Simulation summary

According to PET-OMat-S (machine-learned potential), rock-salt CaS has a directionally averaged lattice thermal conductivity κL at 300 K of 22.69 W/m-K and an average lattice thermal conductivity of the isotopically pure crystal at 300 K of 24.26 W/m-K.
At the PET-MAD-S 1.6+D3(BJ) (machine-learned potential) level, cubic AlP (+2.25% [001]/[110] shear strain) shows a directionally averaged lattice thermal conductivity κL at 300 K of 122.2 W/m-K and an average lattice thermal conductivity of the isotopically pure crystal at 300 K of 122.2 W/m-K. Experiment gives unstrained AlP (zincblende, F-43m) a thermal conductivity of 90 W/(m K) (298 K).
According to PET-MAD-S 1.6 (machine-learned potential), Ca2ZnN2 (I4/mmm) (+1.6% biaxial strain in the (001) plane) has a directionally averaged lattice thermal conductivity κL at 300 K of 7.580 W/m-K, a basal-plane (⊥ c) lattice thermal conductivity at T = 300 K of 7.446 W/m-K, a c-axis lattice thermal conductivity at 300 K of 7.848 W/m-K and an average lattice thermal conductivity of the isotopically pure crystal at 300 K of 7.874 W/m-K.
According to PET-MAD-S 1.6 (machine-learned potential), delafossite AgInO2 (under biaxial strain of +2.4% in the (0001) plane) has a directionally averaged lattice thermal conductivity κL at 300 K of 11.95 W/m-K, a basal-plane (⊥ c) lattice thermal conductivity at T = 300 K of 10.69 W/m-K, a c-axis lattice thermal conductivity at 300 K of 14.46 W/m-K and an average lattice thermal conductivity of the isotopically pure crystal at 300 K of 11.99 W/m-K.
According to PET-MAD-S 1.6+D3(BJ) (machine-learned potential), Föppl-structure LiO has a directionally averaged lattice thermal conductivity κL at 300 K of 8.658 W/m-K, a basal-plane (⊥ c) lattice thermal conductivity at T = 300 K of 9.515 W/m-K, a c-axis lattice thermal conductivity at 300 K of 6.945 W/m-K and an average lattice thermal conductivity of the isotopically pure crystal at 300 K of 8.779 W/m-K.
According to PET-OMAD-S (machine-learned potential), trigonal GaAlAs2 (P3m1) has a directionally averaged lattice thermal conductivity κL at 300 K of 30.06 W/m-K, a basal-plane (⊥ c) lattice thermal conductivity at T = 300 K of 32.45 W/m-K, a c-axis lattice thermal conductivity at 300 K of 25.28 W/m-K and an average lattice thermal conductivity of the isotopically pure crystal at 300 K of 30.45 W/m-K. In the lab, Al0.5Ga0.5As (alloy, F-43m) shows a thermal conductivity of 11 W/(m K) (alloy).
According to PET-OMat-S (machine-learned potential), zinc-blende InP (F-43m) (+2% biaxial strain in the (111) plane) has a directionally averaged lattice thermal conductivity κL at 300 K of 57.08 W/m-K, a basal-plane (⊥ c) lattice thermal conductivity at T = 300 K of 56.58 W/m-K, a c-axis lattice thermal conductivity at 300 K of 58.09 W/m-K and an average lattice thermal conductivity of the isotopically pure crystal at 300 K of 57.48 W/m-K. Measurements on unstrained InP (cubic, F-43m) find a thermal conductivity of 70 W/(m K). Measurements on unstrained InP (zincblende, F-43m) find a thermal conductivity of 0.7 W/(cm K) (300 K) and a thermal conductivity of 70 W/(m K) (298 K).
At the PET-OMat-S+D3(BJ) (machine-learned potential) level, 4H-ZnS (P63mc) shows a directionally averaged lattice thermal conductivity κL at 300 K of 33.49 W/m-K, a basal-plane (⊥ c) lattice thermal conductivity at T = 300 K of 34.23 W/m-K, a c-axis lattice thermal conductivity at 300 K of 32.01 W/m-K and an average lattice thermal conductivity of the isotopically pure crystal at 300 K of 37.70 W/m-K. Experimentally, ZnS (phase not stated) has a thermal conductivity of 0.27 W/(cm K) (300 K, pulse method). Experimentally, ZnS (sphalerite, F-43m) has a thermal conductivity of 26.6 W/(m K) (single crystal, 273 K). Experimentally, ZnS (wurtzite, P63mc) has a thermal conductivity of 27 W/(m K) (in the basal plane).
According to PET-OMat-S (machine-learned potential), half-Heusler ScNiSb (F-43m) (at 5 GPa) has a directionally averaged lattice thermal conductivity κL at 300 K of 16.75 W/m-K and an average lattice thermal conductivity of the isotopically pure crystal at 300 K of 17.36 W/m-K. Measurements on ScNiSb (F-43m) at ambient pressure find a thermal conductivity of 8.1 W/(m K) (295 K, measured total).
According to PET-OMat-S (machine-learned potential), tetragonal GaAl2N3 (I4/mmm) (under uniaxial strain of +3% in the [100] direction) has a directionally averaged lattice thermal conductivity κL at 300 K of 14.68 W/m-K, a basal-plane (⊥ c) lattice thermal conductivity at T = 300 K of 15.69 W/m-K, a c-axis lattice thermal conductivity at 300 K of 12.65 W/m-K and an average lattice thermal conductivity of the isotopically pure crystal at 300 K of 14.74 W/m-K.
At the PET-OMat-S (machine-learned potential) level, fluorite-type SrCl2 (Fm-3m) (-3% uniaxial strain along [111]) shows a directionally averaged lattice thermal conductivity κL at 300 K of 1.888 W/m-K, a basal-plane (⊥ c) lattice thermal conductivity at T = 300 K of 1.790 W/m-K, a c-axis lattice thermal conductivity at 300 K of 2.084 W/m-K and an average lattice thermal conductivity of the isotopically pure crystal at 300 K of 1.896 W/m-K. As measured, unstrained SrCl2 (Fm-3m) has a thermal conductivity of 2.3 W/(m K) (300 K) and a thermal conductivity of 2.2074 W/(m K) (ceramic, 299.01 K, 99% dense, hot pressed with 3 vol% TiO2, corrected for radiation and TiO2, radial heat flow).
According to PET-OMAD-S (machine-learned potential), A-type Y2O3 has a directionally averaged lattice thermal conductivity κL at 300 K of 4.821 W/m-K, a basal-plane (⊥ c) lattice thermal conductivity at T = 300 K of 5.052 W/m-K, a c-axis lattice thermal conductivity at 300 K of 4.359 W/m-K and an average lattice thermal conductivity of the isotopically pure crystal at 300 K of 4.823 W/m-K. Experimentally, Y2O3 (Ia-3) has a thermal conductivity of 12.8 W/(m K) (295 K). Experimentally, Y2O3 (cubic, Ia-3) has a thermal conductivity of 14 W/(m K) (polycrystal, 300 K).
At the DFT-PBEsol level, rock-salt ZnO shows a directionally averaged lattice thermal conductivity κL at 300 K of 9.614 W/m-K and an average lattice thermal conductivity of the isotopically pure crystal at 300 K of 9.741 W/m-K. In experiments on ZnO (wurtzite, P63mc), the thermal conductivity is 0.54 W/(cm K) (approximate value).
At the PET-MAD-S 1.6 (machine-learned potential) level, trigonal CaBe2As2 (P-3m1) shows a directionally averaged lattice thermal conductivity κL at 300 K of 24.10 W/m-K, a basal-plane (⊥ c) lattice thermal conductivity at T = 300 K of 28.15 W/m-K, a c-axis lattice thermal conductivity at 300 K of 16.02 W/m-K and an average lattice thermal conductivity of the isotopically pure crystal at 300 K of 24.45 W/m-K.
At the PET-OMat-S (machine-learned potential) level, tetragonal AlB2N3 (I-4m2) shows a directionally averaged lattice thermal conductivity κL at 300 K of 164.1 W/m-K, a basal-plane (⊥ c) lattice thermal conductivity at T = 300 K of 190.7 W/m-K and an average lattice thermal conductivity of the isotopically pure crystal at 300 K of 175.6 W/m-K.
According to PET-MAD-S 1.6 (machine-learned potential), wurtzite AlN (P6_3mc) (under uniaxial strain of -1.5% in the [1-100] direction) has a directionally averaged lattice thermal conductivity κL at 300 K of 287.4 W/m-K, a basal-plane (⊥ c) lattice thermal conductivity at T = 300 K of 290.1 W/m-K, a c-axis lattice thermal conductivity at 300 K of 281.9 W/m-K and an average lattice thermal conductivity of the isotopically pure crystal at 300 K of 287.8 W/m-K. Measurements on AlN (P63mc) find a thermal conductivity of 2.5 W/(cm K) (single crystal, 300 K, grown by sublimation). Measurements on unstrained AlN (2H, P63mc) find a thermal conductivity of 2.85 W/(cm K). Measurements on unstrained AlN (wurtzite, P63mc) find a thermal conductivity of 2.85 W/(cm K) (300 K, highest measured value).
According to PET-OMAD-S (machine-learned potential), tetragonal In2AlN3 (I-4m2) has a directionally averaged lattice thermal conductivity κL at 300 K of 69.73 W/m-K, a basal-plane (⊥ c) lattice thermal conductivity at T = 300 K of 80.24 W/m-K and an average lattice thermal conductivity of the isotopically pure crystal at 300 K of 70.27 W/m-K.
At the DFT-PBEsol level, c-BN shows a directionally averaged lattice thermal conductivity κL at 300 K of 888.2 W/m-K and an average lattice thermal conductivity of the isotopically pure crystal at 300 K of 1874 W/m-K. In experiments on BN (F-43m), the thermal conductivity is 7.4 W/(cm K), or 740 W/(m K) (zincblende).
According to DFT-PBEsol, zinc-blende GaP (F-43m) has a directionally averaged lattice thermal conductivity κL at 300 K of 102.3 W/m-K and an average lattice thermal conductivity of the isotopically pure crystal at 300 K of 114.1 W/m-K. In experiments on it, the thermal conductivity is 100 W/(m K) (300 K).
According to PET-MAD-S 1.6 (machine-learned potential), tetragonal MgZn2O3 (I-4m2) (under biaxial strain of +2% in the (100) plane) has a directionally averaged lattice thermal conductivity κL at 300 K of 33.25 W/m-K, a basal-plane (⊥ c) lattice thermal conductivity at T = 300 K of 37.14 W/m-K and an average lattice thermal conductivity of the isotopically pure crystal at 300 K of 35.74 W/m-K.
According to PET-OMAD-S (machine-learned potential), trigonal GaAlP2 (P3m1) has a directionally averaged lattice thermal conductivity κL at 300 K of 42.70 W/m-K, a basal-plane (⊥ c) lattice thermal conductivity at T = 300 K of 46.44 W/m-K, a c-axis lattice thermal conductivity at 300 K of 35.22 W/m-K and an average lattice thermal conductivity of the isotopically pure crystal at 300 K of 43.68 W/m-K.
According to PET-OMAD-S (machine-learned potential), cubic Mg2SiO4 (Fd-3m) has a directionally averaged lattice thermal conductivity κL at 300 K of 30.39 W/m-K and an average lattice thermal conductivity of the isotopically pure crystal at 300 K of 31.22 W/m-K. Measurements on Mg2SiO4 (forsterite, Pnma) find a thermal conductivity of 5.15 W/(m K) (295 K).
According to PET-MAD-S 1.6+D3(BJ) (machine-learned potential), antifluorite Rb2S (at 2 GPa) has a directionally averaged lattice thermal conductivity κL at 300 K of 5.427 W/m-K and an average lattice thermal conductivity of the isotopically pure crystal at 300 K of 5.481 W/m-K.
According to DFT-PBEsol, rock-salt LiF (at 4.5 GPa) has a directionally averaged lattice thermal conductivity κL at 300 K of 21.31 W/m-K and an average lattice thermal conductivity of the isotopically pure crystal at 300 K of 21.52 W/m-K. In experiments on LiF (Fm-3m) at ambient pressure, the thermal conductivity is 10 W/(m K) (273 K, isotopically pure 7Li).
At the PET-OMAD-S (machine-learned potential) level, cubic diamond (C) shows a directionally averaged lattice thermal conductivity κL at 300 K of 2040 W/m-K and an average lattice thermal conductivity of the isotopically pure crystal at 300 K of 2736 W/m-K. Measurements on C (Fd-3m) find a thermal conductivity of 2000 W/(m K) (diamond, 293 K).
At the PET-OMat-S+D3(BJ) (machine-learned potential) level, BaCu2S2 (I4/mmm) (+1% biaxial strain in the (001) plane) shows a directionally averaged lattice thermal conductivity κL at 300 K of 1.726 W/m-K, a basal-plane (⊥ c) lattice thermal conductivity at T = 300 K of 1.793 W/m-K, a c-axis lattice thermal conductivity at 300 K of 1.593 W/m-K and an average lattice thermal conductivity of the isotopically pure crystal at 300 K of 1.731 W/m-K. In experiments on unstrained BaCu2S2 (I4/mmm), the thermal conductivity is 0.6 W/(m K) (polycrystal, 295 K, total thermal conductivity) and the thermal conductivity is 0.86 W/(m K) (polycrystal, 295 K, laser flash).
At the PET-OMAD-S (machine-learned potential) level, normal spinel MgAl2O4 (under uniaxial strain of -1% in the [001] direction) shows a directionally averaged lattice thermal conductivity κL at 300 K of 30.48 W/m-K, a basal-plane (⊥ c) lattice thermal conductivity at T = 300 K of 30.30 W/m-K, a c-axis lattice thermal conductivity at 300 K of 30.85 W/m-K and an average lattice thermal conductivity of the isotopically pure crystal at 300 K of 30.85 W/m-K. Experiment gives unstrained MgAl2O4 (Fd-3m) a thermal conductivity of 15 W/(m K) (ceramic). Experiment gives unstrained MgAl2O4 (spinel, Fd-3m) a thermal conductivity of 14.6 W/(m K) (298 K).
At the PET-MAD-S 1.6 (machine-learned potential) level, rhombohedral ScInN2 (R3m) (at 2.5 GPa) shows a directionally averaged lattice thermal conductivity κL at 300 K of 64.33 W/m-K, a basal-plane (⊥ c) lattice thermal conductivity at T = 300 K of 74.41 W/m-K, a c-axis lattice thermal conductivity at 300 K of 44.18 W/m-K and an average lattice thermal conductivity of the isotopically pure crystal at 300 K of 64.66 W/m-K.
At the PET-MAD-S 1.6 (machine-learned potential) level, magnesite (MgCO3) shows a directionally averaged lattice thermal conductivity κL at 300 K of 16.71 W/m-K, a basal-plane (⊥ c) lattice thermal conductivity at T = 300 K of 16.47 W/m-K, a c-axis lattice thermal conductivity at 300 K of 17.17 W/m-K and an average lattice thermal conductivity of the isotopically pure crystal at 300 K of 17.12 W/m-K. Experiment gives it a thermal conductivity of 5.84 W/(m K) (magnesite, 293 K) and a thermal conductivity of 7.32 W/(m K) (polycrystal, 99% dense, 308 K, steady state).
According to PET-MAD-S 1.6 (machine-learned potential), rutile SnO2 (P4_2/mnm) (under biaxial strain of +1.5% in the (001) plane) has a directionally averaged lattice thermal conductivity κL at 300 K of 40.75 W/m-K, a basal-plane (⊥ c) lattice thermal conductivity at T = 300 K of 32.55 W/m-K, a c-axis lattice thermal conductivity at 300 K of 57.16 W/m-K and an average lattice thermal conductivity of the isotopically pure crystal at 300 K of 43.21 W/m-K. As measured, unstrained SnO2 (P42/mnm) has a thermal conductivity of 30.3 W/(m K) (ceramic, 311 K, 98% SnO2, bulk density 6.62 g/cm3). As measured, unstrained SnO2 (rutile, P42/mnm) has a thermal conductivity of 55 W/(m K) (in the basal plane). As measured, unstrained SnO2 (tetragonal, P42/mnm) has a thermal conductivity of 51.4 W/(m K) (single crystal, along c, 298 K, laser flash).
According to DFT-PBEsol, zinc-blende CdS (F-43m) (under uniaxial strain of +1.2% in the [111] direction) has a directionally averaged lattice thermal conductivity κL at 300 K of 15.78 W/m-K, a basal-plane (⊥ c) lattice thermal conductivity at T = 300 K of 15.48 W/m-K, a c-axis lattice thermal conductivity at 300 K of 16.36 W/m-K and an average lattice thermal conductivity of the isotopically pure crystal at 300 K of 16.59 W/m-K. Measurements on unstrained CdS (P63mc) find a thermal conductivity of 16 W/(m K) (300 K). Measurements on unstrained CdS (greenockite, P63mc) find a thermal conductivity of 14 W/(m K) (in the basal plane) and a thermal conductivity of 16 W/(m K) (along c).
According to PET-OMAD-S (machine-learned potential), AlBN2 (R3m) (+0.5% uniaxial strain along [0001]) has a directionally averaged lattice thermal conductivity κL at 300 K of 36.18 W/m-K, a basal-plane (⊥ c) lattice thermal conductivity at T = 300 K of 33.46 W/m-K, a c-axis lattice thermal conductivity at 300 K of 41.62 W/m-K and an average lattice thermal conductivity of the isotopically pure crystal at 300 K of 36.63 W/m-K.